## MgMnMo2N4 [P-3m1], Cu substituting for Mg, 1 in 4
r²SCAN results
remark: doubtful
net magnetic moment of the simulation cell (spin only): 10.8 Bohr magnetons

## SnSiO4 [P-421m, #113]
HSE06@PBE results
computed bandgap energy: 3.93 eV

## CaFeCoP2 (100) [I-4m2, #119], 7.6 Å thin film
PBE+D2 results
remark: doubtful: it includes the strain energy of another functional's geometry
E_surf: 1.97 J m⁻²

## monoclinic silver(I) carbonate (001), 14.8 Å thin film
HSE06@PBE results
computed lowest direct bandgap: 2.192 eV

## Si5Ge3 [P-43m]
GGA-PBE results
theoretical density: 3.456 g/cc
⟨d_NN⟩: 2.395 Å
lattice parameter a: 5.563 Å
mean nearest-neighbour (NN) distance of germanium for a coordination number of 4: 2.418 Å
mean nearest-neighbour (NN) distance of silicon for a coordination number of 4: 2.403 Å

## alpha-quartz silicon dioxide [P3121, #152]
LDA results
computed largest E_g near the Fermi energy: 5.486 eV
computed electronic gap between occupied and empty levels: 5.486 eV
experimental value: band gap = 8.6 eV (XPS valence edge plus core-level electron energy loss onset)

## CuPt-ordered InGaAs2, neutral vacancy on the As sublattice (V_{As}) (next to 1 Ga and 3 In), 28-atom host supercell
GGA-PBEsol results
average outward movement of the atoms coordinating the defect site: -0.264 Å
maximum host-atom displacement: 0.518 Å

## HfSn2S2Se4 [Cm]
r²SCAN+rVV10 results
electron effective mass m*: 0.99 m_0